Calculated properties

When B19 MoRh [Pmma] (+2.4% uniaxial strain along [010]) is calculated with WC, the volume is 14.6 Å³/atom. We ran PBEsol on tetragonal AgLi3Br4 [I-42m, tetragonal] and found that its volume is 25.5 Å³/atom. We ran PET-OMAD-S (machine-learned potential) on trigonal Sr3S2Se [P-3m1, trigonal] and found that its volume is 27.6 Å³/atom. When trigonal V6CN2 [P-31m, trigonal] is calculated with r2SCAN, the volume is 10.5 Å³/atom. When MgZn3O2S2 [Pmm2] is calculated with SevenNet-0 (machine-learned potential), the volume is 14.0 Å³/atom. We ran r2SCAN+D3(BJ)-ATM on CaSnO3 [Cmcm] (+1% uniaxial strain along [100]) and found that its volume is 12.2 Å³/atom. Measurements on unstrained CaSnO3 (Pm-3m) find a volume of 10.97 Å³/atom (diffraction). We ran HSE12s on Ti2CuAl9 [P-3m1] and found that its volume is 15.5 Å³/atom. When tetragonal PdZrHfMg [P4mm, tetragonal] is calculated with r2SCAN, the volume is 19.9 Å³/atom.